Calculated properties

barium diiodide (BaI2) (Pnma, no. 62) by LDA → theoretical band gap 2.9 eV
ordered GaSe0.5S0.5 (P-6m2, no. 187), Zn substituting for Ga (next to 1 Ga and 3 Se), substitution level 1/16 by PET-OMat-S+D3(BJ) (machine-learned potential) → substitution energy 0.8 eV
Mg3ZnS4 (P-43m) by r2SCAN → energy of mixing from ZnS and MgS in the F-43m structure 10.62 meV/atom
LiScSe2 (R3m) by PBEsol → theoretical band gap 1.7 eV
PbZrTe3 (R3m), neutral Zr vacancy, 35-atom cell, from the pure elements by MACE-MPA-0 (machine-learned potential) (remark: doubtful: it includes the strain energy of another functional's geometry) → formation energy 3.4 eV
ordered In0.25Ga0.75Te (P3m1, no. 156), As substituting for Te (site 1 of 4), 25% As doping by PBEsol+D3(BJ) (remark: doubtful) → net spin moment of the cell 0.000 μB, largest spin moment on one atom 0.000 μB
BN, sheet by HSEsol → electron affinity 0.9 eV
ordered PbS0.6Se0.2Te0.2(11-20) (R3m, no. 160), 8.6-Å-thick slab by PET-OMat-S (machine-learned potential) → surface energy 0.2 J/m²
MoFeP (molybdenum iron phosphide) (Pnma, no. 62), (010) slab, 5.5-Å-thick slab by PBEsol (remark: doubtful) → surface energy 3.2 J/m²
ordered In0.5Ga0.5Se (R3m, no. 160), neutral missing Ga atom, vs. pure elements, 28 atoms/cell by PBE+D3 (remark: doubtful: it includes the strain energy of another functional's geometry) → formation energy 2.0 eV
ordered CsCl0.2Br0.8(100) (I4/m, no. 87), 5.6-Å-thick slab by PBEsol → ionization energy 5.5 eV
ordered Sn0.5Si0.5O2(010) (Cmmm, no. 65), 12.9-Å-thick slab by PBE0@PBE → ionization energy 9.0 eV
TaVO5 (tantalum vanadium oxide) (P2_1/m, no. 11), (010) slab, 5.6-Å-thick slab by PET-OMat-S (machine-learned potential) → surface energy 0.5 J/m²
ordered In0.6Al0.4P0.8As0.2 (R3m, no. 160) by PBEsol+D3(BJ) → electron effective mass 0.35 electron masses
ScInO3 (scandium indium oxide) (R3c, no. 161), Ti substituting for In, substitution level 1/8 by PBEsol (remark: doubtful) → net spin moment of the cell 0.482 μB, largest spin moment on one atom 0.335 μB
tetragonal LaC2 (I4/mmm), (110) surface, 8.4 Å film by PBE → mean distance to the nearest neighbour 1.746 Å, distance between the film's outermost nuclei 5.690 Å, shortest distance between two atoms 1.288 Å
Cs3La2LuS6 (cesium lanthanum lutetium sulfide) (C2/m, no. 12) by r2SCAN → hole mass (harmonic mean over directions) 0.760 m_e, energy of mixing from CsLuS2 and CsLaS2 in the R-3m structure 12.01 meV/atom
Tl3AsSeS2 (Cm, no. 8) by PBEsol (remark: doubtful: the cell and its end members may not have kept one structure) → energy of mixing from Tl3AsSe3 and Tl3AsS3 in the R3m structure -0.234 meV/atom
Cs4AgAu3O4 (Fmm2) by PBEsol → transverse speed of sound in a polycrystal 1.187 km/s, elastic Debye temperature 133.7 K
Ru3Rh (Pm-3m) by PBEsol → transverse speed of sound in a polycrystal 4.180 km/s, elastic Debye temperature 580.6 K
W4Al4BiSb3 (tungsten aluminum bismuth antimonide) (Imm2, no. 44) by PBE → volume 18 Å³ per atom
MnCoS2 (manganese cobalt sulfide) (P-3m1, no. 164) by PBEsol → density of states within about 0.2 eV of the Fermi level 0.560 states/eV per atom, spin polarisation near the Fermi level 11.99 %, largest spin moment on one atom 2.474 μB
ordered SrZr0.5Ti0.5O3 (I4/m, no. 87) by B3LYP → theoretical smallest direct gap 4.633 eV
Ba2ZrTiO6 (Fm-3m), neutral Zr vacancy, 40-atom cell, from the pure elements by MACE-MPA-0+D3(BJ) (machine-learned potential) → formation energy 14.9 eV
2H ε-gallium monoselenide, Cd substituting for Ga (site 1 of 2), substitution level 1/16 by SevenNet-0 (machine-learned potential) (remark: doubtful: it includes the strain energy of another functional's geometry) → substitution energy 1.0 eV
zinc-blende ZnSe(110), 10.0-Å-thick slab by SCAN → ionization energy 5.9 eV; vs experimental value: ionisation energy = 6.82 eV ((110) face)
Mg4ZnO5 (R-3m), Li substituting for Mg (site 2 of 2), 1 in 16 by PBEsol → lattice constant a 2.981 Å, lattice constant c 36.58 Å, mean distance from the doped site to its 6 nearest neighbours 2.153 Å, change in volume per atom -0.297 %
Cr3Te (chromium telluride) (Fm-3m, no. 225) by MACE-MPA-0 (machine-learned potential) → formation energy 0.4 eV per atom
IrCoGe2 (iridium cobalt germanide) (P2_1, no. 4), (100) slab, 14.2-Å-thick slab by PBEsol → surface energy 1.8 J/m²
B2 caesium chloride(110), 11.2-Å-thick slab by HSE06 → theoretical smallest direct gap 5.403 eV; vs experimental value: bulk CsCl (Pm-3m): band gap = 8.3 eV
α-tin(II) oxide by PBE+D3(BJ) → density of states within about 0.2 eV of the Fermi level 0.033 states/eV per atom
Ca2HfZrS6 (Pmc21) by MACE-MPA-0 (machine-learned potential) → formation energy -1.7 eV per atom